Simulation summary

SnTe₂, two-dimensional (2D) nanosheet, untwisted bilayer, Te over a subsurface Te site of the other layer by r²SCAN+D3(BJ) → work function 5.05 eV
ordered Sc₀.₅Al₀.₅N in P3m1 by DFT (PBEsol) → formation energy -1.55 eV per atom
WGaB in Cmcm by DFT (PBE) → volume 11.9 Å³ per atom
Sb₂Te₃, two-dimensional (2D) nanosheet by PBE+D3(BJ)+SOC (remark: doubtful: it includes the strain energy of another functional's geometry) → formation energy -0.03 eV per atom
AgAuCu2Sn2 in I4mm, 1 + 1 superlattice by MACE-MPA-0 (machine-learned potential) → elastic Debye temperature 168.4 K
Al₃Ga₃As₂Sb₄ in Pc, periodic 2/2 multilayer by PBE+D3 → formation energy -0.22 eV per atom
InTe, two-dimensional (2D) nanosheet, double layer, 180° relative rotation, Te facing a hollow of the other layer by PBE+D3(BJ) → ionization energy 4.96 eV
BiSb in P2/m, periodic 3/3 multilayer by DFT (PBE) (remark: doubtful: differences from other cells or methods may come from unequal k-meshes, smearings or other settings) → density of states within about 0.4 eV of the Fermi level 0.208 states/eV per atom
LaThAg₄ in P6/mmm, periodic 1/1 multilayer by AM05 → density of states within about 0.4 eV of the Fermi level 0.764 states/eV per atom
Bi₂Te₃, two-dimensional (2D) nanosheet, 2L, parallel, top-layer Te over bottom-layer Bi by rSCAN → electron affinity 4.29 eV
vacancy-ordered double perovskite Rb₂SnCl₆ in Fm3̄m by DFT (r2SCAN) (remark: doubtful: it includes the strain energy of another functional's geometry) → formation energy -1.76 eV per atom; vs observed: formation enthalpy = -1529 kJ/mol (powder, 298 K, solution calorimetry)
Bi2Se3, sheet, two layers, turned 180°, Se over Bi by PBE+D3(BJ) → ionization energy 5.57 eV